Simulation summary

ordered AlP₀.₅As₀.₅ [#160], (11-20) plane strained biaxially by -1.2% by DFT-PBEsol -> static dielectric constant 10.9
PtSn2S6, sheet by DFT-HSE06 -> conduction band minimum below the vacuum level 4.61 eV
Ti₂TaVSi₄ [#47] by WC -> density of states within about 0.2 eV of the Fermi energy 0.545 states/eV per atom
SbBN₂ [#160], (0001) biaxial strain, ε∥ = -2.4%, ε⊥ = 0 by PET-OMAD-S (machine-learned potential) -> E(ε) − E(0) 21.61 meV/atom, average in-plane normal stress (+ tensile, − compressive) -14.36 GPa
SiO2 [P6222] by DFT (LDA) -> formation energy -3.03 eV atom⁻¹; vs experimental value: SiO2 (P3121): formation enthalpy -910.9 kJ/mol, or -3.147 eV/atom (298 K, Kubaschewski thermochemical tables)
platinum [#225] by GFN1-xTB (tight binding) -> elastic stiffness coefficient c11 198.6 GPa, elastic stiffness coefficient c12 187.5 GPa, elastic stiffness coefficient c44 -14.83 GPa; vs experimental value: C11 346.7 GPa (fcc, 298 K), C12 250.7 GPa (single crystal, 300 K), C44 73.4 GPa (single crystal, 300 K, inelastic X-ray scattering)
Ga3As2Sb [Imm2], -3% biaxial strain in the (100) plane by MACE-MPA-0+D3(BJ) (machine-learned potential) -> lowest Γ-point phonon frequency excluding acoustic modes (imaginary reported as negative) 59.93 cm⁻¹
MgCdSTe [#156], (0001) biaxial strain, ε∥ = +3%, ε⊥ = 0 by PBE+D3(BJ) -> lowest Γ-point phonon frequency excluding acoustic modes (imaginary reported as negative) 39.97 cm⁻¹
diamond (carbon), (001) plane strained biaxially by -1.5% by PBE+D4 -> atomic volume 5.5 Å3/atom; vs experimental value: unstrained C (Fd-3m): volume 5.67 Å³/atom (293 K, diffraction)
Zn₂SnGeN₄ [#7], (010) plane strained biaxially by -0.5% by DFT-PBE -> harmonic average of the effective mass of holes over crystal directions 0.281 m_e, E(ε) − E(0) 0.618 meV/atom, average in-plane normal stress (+ tensile, − compressive) -1.409 GPa
Pb₂TiSnO₆ [#25] by DFT-PBE (remark: doubtful: it includes the strain energy of another functional's geometry) -> formation energy -1.87 eV atom⁻¹
LiPt6Zn [P4/mmm] by PET-OMAD-S (machine-learned potential) -> shear modulus (VRH average) 85.86 GPa, E_VRH 225.6 GPa, elastic stiffness coefficient c11 280.6 GPa, elastic stiffness coefficient c12 159.9 GPa, elastic stiffness coefficient c13 163.8 GPa, elastic stiffness coefficient c33 281.2 GPa
BaAu₃Ga₄ [#123] by PET-OMat-S (machine-learned potential) (remark: without LO-TO splitting) -> top zone-centre optical mode 160 cm⁻¹
TaSbS₅ [#107] by DFT-r2SCAN -> density of states within about 0.2 eV of the Fermi energy 0.438 states/eV per atom
GeSi₂N₄ [#11] by DFT (LDA) -> atomic volume 10.9 Å3/atom
tungsten triselenide [#191] by DFT-PBEsol -> mass density 5.505 g/cc, mean nearest-neighbour (NN) spacing 2.449 angstrom, lattice parameter a 9.492 angstrom, unit-cell edge length c 4.880 angstrom, average distance from the Se site to its 2 nearest neighbors 2.452 angstrom
HfTaVC₃ [#15] by PET-MAD-S 1.6 (machine-learned potential) -> bulk modulus K 240 GPa
SrReH₉ [#194] by DFT-r2SCAN -> electron band mass 1.38 m_e
Hg₃ZnSeTe₃ [#160] by Stillinger-Weber (force field) -> bulk modulus K 48 GPa
Sr3HfTiO7 [I4mm], -2.4% biaxial strain in the (001) plane by DFT-r2SCAN -> strain along the (001) plane normal 1.495 %
PbB₂GeO₆ [#148] by DFT-PBEsol -> electron band mass 0.56 m_e
ordered Ga₀.₅Al₀.₅Sb [#216] by MACE-MPA-0 (machine-learned potential) -> formation energy -0.17 eV atom⁻¹
WS2, sheet, -1% biaxial strain in its plane by SevenNet-0 (machine-learned potential) -> lowest Γ-point phonon frequency excluding acoustic modes (imaginary reported as negative) 213.4 cm⁻¹
SbVN₂Cl₂, sheet, +0.8% equibiaxial in-plane strain by DFT-PBEsol -> mean nearest-neighbour (NN) spacing 2.234 angstrom, distance between the outermost atomic planes 6.141 angstrom, shortest Cl–neighbor distance in the first coordination shell 2.597 angstrom, d_max from Cl to its first coordination shell 2.840 angstrom
TaNbC [#156], (10-10) plane strained biaxially by +4.5% by RPBE -> atomic volume 15.1 Å3/atom
LaTi₃Si₄ [#6], (010) biaxial strain, ε∥ = -3.6%, ε⊥ = 0 by revPBE -> density of states within about 0.2 eV of the Fermi energy 0.572 states/eV per atom
L12 ScPd₃ by DFT-PBE -> bulk modulus K 145 GPa
CuMnF4 [Cmmm] by DFT-r2SCAN -> magnetic moment per atom 0.67 μ_B/atom
NbMo₂CN₂ [#187] by revPBE -> density of states within about 0.2 eV of the Fermi energy 0.288 states/eV per atom
hexagonal close-packed titanium, strained +5.4% in shear between [0001] and [1-100] by GFN1-xTB (tight binding) -> E(ε) − E(0) 7.478 meV/atom, τ_shear 2.451 GPa
Hg2SeTe [P3m1] by DFT-r2SCAN -> lowest Γ-point phonon frequency excluding acoustic modes (imaginary reported as negative) 16.29 cm⁻¹
ordered W₀.₅Mo₀.₅O₃ [#38] by HSE06@PBE -> calculated smallest direct gap 2.922 eV